Computed values

| crystal | symmetry | system | functional | remark | result | measured |
|---|---|---|---|---|---|---|
| HfSnTe2Se2 | C2 | uniaxially strained by -1.5% along [100] | r²SCAN | - | longest Hf bond length in the first coordination shell 2.741 Å | - |
| tin platinum sulfide SnPtS4 | P-3m1 | biaxially strained by +0.75% in the (0001) plane | PBE+D3(BJ) | - | reciprocal of the direction-averaged inverse hole effective mass 1.137 mₑ; strain-induced change in total energy 1.170 meV/atom; average in-plane normal stress (+ tensile, − compressive) 1.297 GPa | - |
| Nb2Cr2CN | P4mm | uniaxially strained by -4.5% along [100] | PET-OMat-S (machine-learned potential) | - | strain-induced change in total energy 24.20 meV/atom; axial stress under uniaxial loading (tensile positive) -15.36 GPa | - |
| intermetallic AgAu4Pd | P-6m2 | under 9 GPa | PBEsol | doubtful | DOS within ~0.2 eV of EF 0.328 states/eV per atom | - |
| Al5N2P2As | I-4m2 | - | MACE-MPA-0 (machine-learned potential) | doubtful: it relaxed to a cell whose proportions differ from the given one's by over 8% | second-order elastic constant C44 59.21 GPa | - |
| vanadium hafnium tantalum oxide VHf2TaO8 | P2/m | - | LDA | doubtful | DOS within ~0.4 eV of EF 0.350 states/eV per atom; spin polarization near the Fermi level 78.43 % | - |
| SnSiO4 | P2 | uniaxially strained by -1% along [010] | mBJ | - | CBM effective mass 0.66 mₑ | - |
| cadmium mercury sulfide CdHgS2 | P-4m2 | - | PET-OMat-S (machine-learned potential) | - | wavenumber of the lowest-lying optical phonon at the Brillouin zone centre (negative if imaginary) 36.60 cm^-1 | - |
| TiSSe | P3m1 | fixed HfSSe cell | PBE+D3(BJ) | - | VRH shear modulus G 17.10 GPa; VRH-averaged elastic modulus E 36.79 GPa; second-order elastic constant C11 79.37 GPa; second-order elastic constant C12 8.52 GPa; second-order elastic constant C13 -1.74 GPa | - |
| tantalum niobium sulfide TaNbS5 | I4mm | - | RPBE | - | DOS within ~0.2 eV of EF 0.453 states/eV per atom | - |
| magnesium cadmium zinc selenide Mg2CdZnSe4 | R-3m | - | RPBE | - | second-order elastic constant C33 107.8 GPa; second-order elastic constant C44 33.93 GPa; νH 0.257; longitudinal sound speed in the polycrystalline material 4.593 km/s; polycrystalline transverse sound velocity 2.627 km/s; Debye temperature from elastic constants 308.8 K | - |
| potassium silver oxide KAgO | I4/mmm | - | r²SCAN | - | volume 22.0 Å^3/atom | volume = 22.40 Å³/atom (diffraction) |
| intermetallic NbMoCu3Al3 | Pm | [100]–[010] shear strain: +1.5% | SCAN | - | DOS within ~0.4 eV of EF 0.511 states/eV per atom | - |
| rutile GeO2 | - | - | PBE | without LO-TO splitting | maximum zone-center phonon frequency (no LO-TO splitting) 786 cm^-1 | highest zone-centre phonon = 870 cm⁻¹ (rutile, B2g Raman) |
| magnesium zinc oxide Mg3ZnO4 | Pmm2 | biaxially strained by -1.5% in the (010) plane | rigid-ion Morse (force field) | - | strain-induced change in total energy 4.547 meV/atom; average in-plane normal stress (+ tensile, − compressive) -4.522 GPa | - |
| cubic Ba2BiSbO6 | - | - | PBEsol+D3 | - | CBM effective mass 0.29 mₑ | - |